First-principles data

## marcasite-type RuAs2 [Pnnm]
WC results
mean atomic volume: 16.7 Å3/atom
experimental value: volume 16.61 Å³/atom (diffraction)

## NaLiNb2O6 [R3], -2.4% biaxial strain in the (0001) plane
PET-OMat-S (machine-learned potential) results
strain energy per atom: 8.145 meV per atom
average of the two in-plane principal stresses (tension taken as positive): -4.760 GPa

## monoclinic MgSiO3 [Cm]
PBEsol results
K0: 84 GPa
experimental value: MgSiO3 (akimotoite): bulk modulus 212 GPa (adiabatic)

## monoclinic NaLi2F3 [P2/m], +1% biaxial strain parallel to (010)
PBEsol results
remark: doubtful
direction-averaged hole mass mh (harmonic mean): 2.622 m0

## tetragonal FeRu3PtNi3 [P-4m2]
PBEsol results
net spin moment: 0.32 μB per atom

## cristobalite-type BPO4, in the BAsO4 lattice
HSE06@PBE results
computed smallest direct gap: 9.058 eV

## Ti4Si3Ge [P2/m]
PET-OMAD-S (machine-learned potential) results
formation energy: -0.60 eV per atom

## monoclinic SiSBr2 [C2/m]
rVV10 results
cell length a: 14.74 Å
lattice parameter b: 3.327 Å
length of lattice vector c: 9.807 Å
calculated density: 3.438 g cm⁻³
average nearest-neighbor distance ⟨dNN⟩: 2.278 Å
conventional-cell β: 117.9 °
experimental value: SiSBr2 (phase not stated): density 2.945 g/cm³ (orthorhombic, X-ray density)

## InS, two-dimensional (2D) nanosheet
LDA results
conduction band minimum below the vacuum level: 5.05 eV

## rhombohedral LiCu3O2 [R-3m]
PBE results
mean atomic volume: 13.2 Å3/atom

## rock-salt SnTe [Fm-3m]
PET-MAD-S 1.6 (machine-learned potential) results
polycrystalline longitudinal elastic wave velocity vl: 3.219 km/s
polycrystalline transverse sound velocity: 1.799 km/s
Debye temperature derived from elastic moduli: 186.7 K
experimental value: longitudinal speed of sound 3005 m/s, transverse speed of sound 1750 m/s, or 1.75 km/s (ultrasonic pulse echo), Debye temperature 140 K (cubic)

## rhombohedral Ru2CoNi [R-3m], -1.2% biaxial strain parallel to (11-20)
revPBE results
average DOS within approximately ±0.2 eV of the Fermi level: 1.256 states/eV per atom
mean carrier speed at the Fermi energy: 3.581 10⁵ m/s
spin polarization near the Fermi level: -4.30 %
largest atomic spin magnetic moment: 1.063 Bohr magnetons

## AlBNP [P-6m2], +3% uniaxial strain along [11-20], other dimensions held
PBEsol+D3(BJ) results
computed smallest direct gap: 0.448 eV

## orthorhombic CuHfTiBi3 [Pmm2]
PBE results
average DOS within approximately ±0.2 eV of the Fermi level: 0.707 states/eV per atom

## rutile TiO2 [P42/mnm]
r2SCAN results
computed bandgap: 2.19 eV
experimental value: band gap 3.03 eV (rutile, bulk)

## monoclinic Co3Sn3Si [Cm], +2% biaxial strain parallel to (001)
PBEsol results
mean atomic volume: 16.5 Å3/atom

## In3BN4 [Pm]
r2SCAN results
electron band mass: 0.09 m0

## rhombohedral RbLiNb2O6 [R32]
PBE results
computed bandgap: 1.71 eV

## chalcopyrite CuInSe2
PBEsol results
cell length a: 5.767 Å
length of lattice vector c: 11.61 Å
calculated density: 5.786 g cm⁻³
average nearest-neighbor distance ⟨dNN⟩: 2.452 Å
distance from indium to the closest atom in its first coordination shell: 2.619 Å
maximum distance from In to its first-shell neighbors: 2.619 Å
experimental value: a = 5.77 Å (chalcopyrite, X-ray diffraction), density 5.77 g/cm³ (chalcopyrite)

## ScLaBiFeO6 [R3], +2.4% biaxial strain in the (0001) plane
SevenNet-l3i5+D3(BJ) (machine-learned potential) results
strain energy per atom: 12.53 meV per atom
average of the two in-plane principal stresses (tension taken as positive): 6.555 GPa

## hexagonal GeO2
PBE results
elastic stiffness c33: 100.3 GPa
elastic stiffness c44: 32.21 GPa
Poisson's ratio from the Hill-averaged bulk and shear moduli: 0.243
polycrystalline longitudinal elastic wave velocity vl: 4.258 km/s
polycrystalline transverse sound velocity: 2.482 km/s
Debye temperature derived from elastic moduli: 338.7 K
experimental value: C33 118 GPa (single crystal, Brillouin scattering), C44 38.6 GPa (single crystal, Brillouin scattering), longitudinal speed of sound 4.1 km/s (α-quartz, polycrystal), transverse speed of sound 2.55 km/s (α-quartz, polycrystal); GeO2 (amorphous): Debye temperature 307 K (from elastic constants, sound velocities); GeO2 (amorphous, vitreous): Poisson's ratio 0.197 (298 K)

## tetragonal TaSi2 [I4/mmm]
r2SCAN results
remark: doubtful: differences from other cells or methods may come from unequal k-meshes, smearings or other settings
lowest ω_opt(Γ) (< 0 if imaginary): 270.7 1/cm

## tetragonal TiRuIrAl [P4mm], +1% strain applied along the [110] axis
r2SCAN results
remark: without LO-TO splitting
maximum zone-center phonon frequency (no LO-TO splitting): 413 1/cm

## SbVS4 [P3m1]
LDA results
average DOS within approximately ±0.2 eV of the Fermi level: 0.526 states/eV per atom
spin polarization near the Fermi level: 35.27 %
largest atomic spin magnetic moment: 0.948 Bohr magnetons